hybrid DFT (HSE06) predicts that Ge2MnSe4 in C2/m (spins 120° spiral) has a calculated VBM–CBM gap of 0.00 eV.
DFT-PBEsol gives Zr3O in P6_322 (+1.5% biaxial strain in the (11-20) plane) a calculated VBM–CBM gap of 0.00 eV.
HSE06+D3(BJ) gives HgSbAs in R3m a calculated VBM–CBM gap of 0.00 eV.
HISS predicts that FePtNi14 in Amm2 (-2.25% biaxial strain in the (100) plane) has a calculated VBM–CBM gap of 0.00 eV.
M06-HF predicts that C27H20OS2 in P-1 has a calculated VBM–CBM gap of 7.11 eV.
DD-PBE0 predicts that PAt3 in R-3 (+1.5% biaxial strain in the (0001) plane, other dimensions held) has a calculated VBM–CBM gap of 1.79 eV.
optPBE-vdW gives CoRhH6 in R-3 a calculated VBM–CBM gap of 0.31 eV.
vdW-DF-cx predicts that LaCuZn2Si in Imm2 has a calculated VBM–CBM gap of 0.00 eV.
DFT (LDA) predicts that Co2PdSe4 in P-1 (C2/m order) has a calculated VBM–CBM gap of 0.00 eV.
hybrid DFT (HSE06) gives GaIn4As2Sb3 in I-4m2 (+1% uniaxial strain along [100]) a calculated VBM–CBM gap of 0.16 eV.
HSE12s predicts that ruthenium monoboride in P-6m2 (at 1.5 GPa) has a calculated VBM–CBM gap of 0.00 eV.
HSE06+D3(BJ) predicts that ZrNbSn2Se8 in Pm has a calculated VBM–CBM gap of 0.00 eV.
DFT-PBEsol gives HfAu5 in Cmmm a calculated VBM–CBM gap of 0.00 eV.
MGGAC gives NpSn3 in P4/mmm (+1.5% biaxial strain in the (100) plane) a calculated VBM–CBM gap of 0.00 eV. Measurements on unstrained NpSn3 (Pm-3m) find a band gap of 0 eV (a metal, no gap).
vdW-DF3-opt1 predicts that Pd5Ag in P4/mmm has a calculated VBM–CBM gap of 0.00 eV.
DFT-PBEsol gives Sr2Bi2S7 in Imma (at 2 GPa) a calculated VBM–CBM gap of 0.00 eV.
PBEsol+DMFT predicts that Mn2CuGaN in P4/mmm (remark: not the ground state) has a calculated VBM–CBM gap of 0.00 eV.
AM05 predicts that Ni2Al3 in P-3m1 (on the lattice of Rh2Al3) has a calculated VBM–CBM gap of 0.00 eV.
DFT (LDA) gives GaScB6N8 in Pmm2 (at 1 GPa) a calculated VBM–CBM gap of 0.00 eV.
DFT-PBEsol gives Ti2NbCo4Ge4 in Immm (+1.5% biaxial strain in the (010) plane, other dimensions held) a calculated VBM–CBM gap of 0.00 eV.
SCAN+rVV10 gives C2N4O4S3 in C2/c a calculated VBM–CBM gap of 2.04 eV.
hybrid DFT (HSE06) predicts that lithium nickel dioxide in I4_1/amd has a calculated VBM–CBM gap of 0.00 eV. When LiNiO2 (R-3m) is measured, the band gap is 0.4 eV (powder).
optB86b-vdW gives K2TiN2 in P-3m1 (+2.4% biaxial strain in the (0001) plane) a calculated VBM–CBM gap of 0.00 eV.
hybrid DFT (HSE06) predicts that GeSb4STe6 in P-3m1 has a calculated VBM–CBM gap of 0.47 eV.
PBEsol+DMFT gives CuOF in C2/m a calculated VBM–CBM gap of 0.00 eV.
BEEF-vdW gives Ca2CoCuO4 in Immm (Immm order with 50% unlike pairs) a calculated VBM–CBM gap of 0.00 eV.
DFT-PBEsol gives Ca2IrGaO6 in C2/m (+1.5% biaxial strain in the (010) plane) a calculated VBM–CBM gap of 0.00 eV.
DFT-PBEsol gives Mg2GdLi in I4/mmm (on the lattice of Mg2GdAg) a calculated VBM–CBM gap of 0.00 eV.
PBEsol+DMFT gives Ni8Zn in I4/mmm (-2% uniaxial strain along [110]) a calculated VBM–CBM gap of 0.00 eV.
GW (G₀W₀@HSE06) gives Ag2MoTe4 in I-42m a calculated VBM–CBM gap of 0.87 eV.
DFT (r2SCAN) predicts that Cu5NiSn2 in R3m has a calculated VBM–CBM gap of 0.00 eV.
hybrid DFT (HSE06) predicts that orthorhombic tritantalum pentanitride (+0.5% biaxial strain in the (100) plane) has a calculated VBM–CBM gap of 2.26 eV.